AM05 predicts that orthorhombic tridymite (SiO2) (C2221) (+1.6% uniaxial strain along [100]) has a lowest optical phonon at the zone centre (negative if imaginary) of 56.14 cm⁻¹.
LDA predicts that 2H-AlN (ε$_{biax}$ = +1.6% in the (10-10) plane, all other strains zero) has a lowest optical phonon at the zone centre (negative if imaginary) of 238.5 cm⁻¹ and a mean electronic relative permittivity of 4.478. In the lab, unstrained AlN (P63mc) shows an electronic permittivity of 4.6.
MACE-MPA-0 (machine-learned potential) gives Ru$_2$Co$_2$NiSi$_{10}$ (Cm) a lowest optical phonon at the zone centre (negative if imaginary) of 69.40 cm⁻¹.
MACE-MPA-0 (machine-learned potential) gives FeAl2 (I4/mmm) (on the lattice of RuAl2) a lowest optical phonon at the zone centre (negative if imaginary) of 166.4 cm⁻¹.
PET-OMAD-S (machine-learned potential) gives YSc2Al3N6 (C2/m) a lowest optical phonon at the zone centre (negative if imaginary) of -196.0 cm⁻¹.
PBE gives CsSrF$_3$ (Pm-3m) a lowest optical phonon at the zone centre (negative if imaginary) of 32.59 cm⁻¹, a mean electronic relative permittivity of 2.200, a long-wavelength refractive index (mean over directions) of 1.483 and a birefringence (extraordinary less ordinary index) of 0.000.
PBEsol predicts that a sheet of PbCl2 (+1.5% biaxial strain in its plane) has a lowest optical phonon at the zone centre (negative if imaginary) of 78.89 cm⁻¹.
PBE predicts that Nb$_2$CrSi$_6$ (C222) has a lowest optical phonon at the zone centre (negative if imaginary) of 153.8 cm⁻¹.
PET-OMat-S (machine-learned potential) predicts that HfNbSi$_4$ (F222) has a lowest optical phonon at the zone centre (negative if imaginary) of 139.7 cm⁻¹.
PET-OMat-S (machine-learned potential) predicts that a sheet of Pb2SSe (+1% uniaxial strain in its plane, at right angles to a shortest lattice vector) has a lowest optical phonon at the zone centre (negative if imaginary) of 35.76 cm⁻¹.
PBE predicts that GaAlN2 (P3m1) (-2% biaxial strain in the (0001) plane) has a lowest optical phonon at the zone centre (negative if imaginary) of 113.7 cm⁻¹, a mean electronic relative permittivity of 5.120, a long-wavelength refractive index (mean over directions) of 2.263 and a birefringence (extraordinary less ordinary index) of 0.062. In experiments on Al0.5Ga0.5N (alloy, P63mc), the electronic permittivity is 4.4 (film, in the basal plane, infrared ellipsometry).
optB88-vdW predicts that 1T-HfSe$_2$ (P-3m1) (applied [11-20]–[0001] shear of +1.5%) has a lowest optical phonon at the zone centre (negative if imaginary) of 88.29 cm⁻¹.